NiW2Ta3 in Cmmm; DFT-PBEsol; volume 15.8 Å³ per atom
VTa4CrB6 in P2/m; DFT-HSE06; volume 11.0 Å³ per atom
CoRb2F6 in Fm-3m, [001] axis strained uniaxially by -2.4%; DFT-PBEsol (remark: doubtful); volume 16.5 Å³ per atom [expt.: unstrained CoRb2F6 (Fm-3m): volume = 16.82 Å³/atom (diffraction)]
ordered Sn0.6Si0.4 in R-3m, -1% isotropic strain within the (0001) plane; MACE-MPA-0 (machine-learned potential); volume 28.6 Å³ per atom
V4Co5Sb5 in I-4; DFT-r2SCAN; volume 16.7 Å³ per atom
LuSbO4 in I41/amd; DFT-PBEsol; volume 14.1 Å³ per atom
Pt2Co in I4/mmm, -1% isotropic strain within the (001) plane; DFT-PBEsol; volume 13.5 Å³ per atom
ZnSnO2 in Imma; optB88-vdW; volume 17.7 Å³ per atom